Calculated properties

With DFT (r2SCAN), we obtain for Si₂Ti₂Zr [No. 127] a volume of 16 Å³ per atom.
Calculations on beta-MoB [Cmcm] (-1.6% biaxial strain in the (001) plane) with hybrid DFT (HSE06) yield a volume of 10 Å³ per atom. Experiment gives unstrained MoB (I41/amd) a volume of 10.23 Å³/atom (diffraction).
With DFT (r2SCAN), we obtain for BaPPd [No. 194] a volume of 24 Å³ per atom.
With PET-OMat-S+D3(BJ) (machine-learned potential), we obtain for Mg3STe2 [Imm2] a volume of 29 Å³ per atom.
Calculations on AlN₂Ta₄Zn [No. 187] with r2SCAN+D3(BJ)-ATM+SOC yield a volume of 14 Å³ per atom.
With MACE-MPA-0 (machine-learned potential), we obtain for CaPdP2O6 [R3] a volume of 18 Å³ per atom.
With DFT-PBEsol, we obtain for hcp K a volume of 71 Å³ per atom. In experiments on K (Im-3m), the volume is 72.23 Å³/atom (78 K, diffraction).
With PET-OMat-S (machine-learned potential), we obtain for PbSn [No. 166] (-2% uniaxial strain along [1-100]) a volume of 40 Å³ per atom.
Calculations on Cd₃SSe₄Sn₂ [No. 44] with DFT (r2SCAN) yield a volume of 32 Å³ per atom.
Calculations on NaSr2CsCl6 [R3] with DFT (r2SCAN) yield a volume of 33 Å³ per atom.
Calculations on BC8 Si (-1.5% uniaxial strain along [001]) with DFT (r2SCAN) yield a volume of 18 Å³ per atom. Experimentally, unstrained Si (Ia-3) has a volume of 18.26 Å³/atom (diffraction).
Calculations on AlMg₃Rh₄ [No. 123] with r2SCAN+D3(BJ)-ATM+SOC yield a volume of 14 Å³ per atom.